Computed values

CePt [#63]; HSE06; average volume per atom: 24.6 Å³/atom; vs observed: volume = 23.78 Å³/atom (diffraction)
KNb3O8 [Cmcm]; revPBE+D3; theoretical band-gap energy: 2.69 eV; vs observed: band gap = 3.7 eV (powder)
A-type dicerium trioxide; HSEsol; theoretical band-gap energy: 2.58 eV; vs observed: band gap = 2.4 eV
rock-salt calcium monoselenide [#225]; PBE; enthalpy of formation: -2.03 eV/atom; vs observed: formation enthalpy = -88 kcal/mol (298 K)
chromium dichloride [#58]; r²SCANh; average volume per atom: 23.4 Å³/atom; vs observed: volume = 22.88 Å³/atom (diffraction)
dolomite CaMg(CO3)2 [R-3]; LAK; theoretical band-gap energy: 5.95 eV
CsCl-type LaAg; HSE06+D3; enthalpy of formation: -0.24 eV/atom
scacchite (MnCl2) [R-3m]; PBE; lattice parameter a: 3.698 Å; c-axis lattice parameter: 20.296 Å; vs observed: a = 3.686 Å (CdCl2 type)
EuF2 [Fm-3m]; vdW-DF-cx; polycrystalline shear modulus G: 30.4 GPa; polycrystalline elastic modulus E: 80.0 GPa; isotropic transverse contraction ratio: 0.316; elastic stiffness constant C<sub>11</sub>: 116 GPa; elastic stiffness constant C<sub>12</sub>: 50.6 GPa; elastic stiffness constant C<sub>13</sub>: 50.6 GPa; vs observed: shear modulus = 30.79 GPa (fluorite, single crystal, 300 K, Hill average of single-crystal constants, ultrasonic pulse), Poisson's ratio = 0.294 (fluorite, single crystal, 300 K, Hill average of single-crystal constants, ultrasonic pulse), C11 = 107.4 GPa (fluorite, single crystal, 300 K, ultrasonic), C12 = 43.4 GPa (fluorite, single crystal, 300 K, ultrasonic)
Zr2InC MAX phase [P63/mmc]; r2SCAN; enthalpy of formation: -0.83 eV/atom
zinc-blende copper monochloride; LAK; lattice parameter a: 5.474 Å; vs observed: a = 5.41 Å (cF8)
dolerophanite (copper(II) oxysulfate); r2SCAN; spin moment of copper: 0.65 μB; vs observed: ordered moment = 0.86 μB (monoclinic dolerophanite, for Cu, 1.5 K, neutron powder diffraction)
β-brass (CuZn); HSE06+D3; lattice parameter a: 2.896 Å; vs observed: a = 2.95 Å (β' (β-brass), CsCl type, 298 K)
δ-diyttrium trisulfide [#11]; HSEsol; enthalpy of formation: -2.37 eV/atom; vs observed: formation enthalpy = -1180 kJ/mol (298 K)
Na<sub>2</sub>In<sub>2</sub>GeS<sub>6</sub> [#9], r2SCAN+rVV10 optimized structure; G0W0 and the Bethe-Salpeter equation, for the lowest exciton, which may be dark or indirect; theoretical optical bandgap (E<sub>g</sub>^opt): 3.73 eV; vs observed: band gap = 3.17 eV (powder, 298 K, UV-vis diffuse reflectance)
C54 TiSi2 [Fddd]; vdW-DF3-opt2; enthalpy of formation: -0.56 eV/atom; vs observed: formation enthalpy = -170.9 kJ/mol (powder, high-temperature calorimetry)
cubic zirconium(IV) oxide [#225]; rev-vdW-DF2; lattice parameter a: 5.095 Å; vs observed: a = 5.07 Å (fluorite)
carbon [#227]; HSE06; polycrystalline shear modulus G: 563 GPa; polycrystalline elastic modulus E: 1207 GPa; isotropic transverse contraction ratio: 0.0723; elastic stiffness constant C<sub>11</sub>: 1137 GPa; elastic stiffness constant C<sub>12</sub>: 137 GPa; elastic stiffness constant C<sub>13</sub>: 137 GPa; vs observed: shear modulus = 532.6 GPa (diamond, single crystal, GHz-ultrasonic interferometry), Young's modulus = 1000 GPa (diamond, type IIa), Poisson's ratio = 0.07 (diamond, 298 K), C11 = 1076 GPa (diamond, single crystal, 293 K, ultrasonic), C12 = 125 GPa (cubic, single crystal)
spinel cobalt(II) chromite [#227]; optB86b-vdW; lattice parameter a: 8.284 Å; vs observed: a = 8.332 Å (powder)
marcasite ruthenium diphosphide, using the r²SCAN-relaxed structure; r²SCAN with spin-orbit coupling; theoretical band-gap energy: 0.62 eV; vs observed: band gap = 1.0 eV (powder, 300 K, handbook value)
inyoite (CaB<sub>3</sub>O<sub>3</sub>(OH)<sub>5</sub>·4H<sub>2</sub>O); r²SCANh; enthalpy of formation: -1.65 eV/atom
paraelectric rubidium dihydrogen orthophosphate [#122]; r2SCAN; lattice parameter a: 7.568 Å; vs observed: a = 7.608, c = 7.298 Å (H2_2)
alpha-K<sub>2</sub>Hg<sub>3</sub>Sn<sub>2</sub>S<sub>8</sub>; r²SCAN+D4; enthalpy of formation: -0.66 eV/atom
tetragonal CsAuCl<sub>3</sub> perovskite; r²SCAN, corrected for spin-orbit coupling; enthalpy of formation: -1.27 eV/atom